1. C14 Laves phase TiFe₂ in P6₃/mmc: GGA-PBE crystallographic density Dx 6.93 g/cm3, E_hull (compound itself excluded from the hull) 9 meV/atom, cohesive energy 5.33 eV atom⁻¹, DOS at the Fermi level 1.09 per eV per atom
2. Fe₅O₇F in Cm: r2SCAN+U crystallographic density Dx 4.67 g/cm3, E_hull (compound itself excluded from the hull) 91 meV/atom
3. Cs2NiO3 in Cmc21: r2SCAN+rVV10 net magnetization 0.67 μB per atom
4. LaAlGeI2 in R3m: r2SCAN+D4 crystallographic density Dx 4.85 g/cm3, E_hull (compound itself excluded from the hull) 161 meV/atom
5. PbTaSe₂ in P6̄m2: r2SCAN+rVV10 net magnetization 0.00 μB per atom
6. CeTa₂Si₂N in P4/mmm: GGA-PBE net magnetization 0.00 μB per atom
7. La₂ScAlO₆ in C2/m: r²SCAN net magnetization 0.00 μB per atom
8. Tl₄PbTe₃ in I4/mcm: HSE calculated direct gap Eg^dir 0.37 eV [observed: band gap 0.19 eV (tetragonal, single crystal, ellipsometry / UV-vis diffuse reflectance)]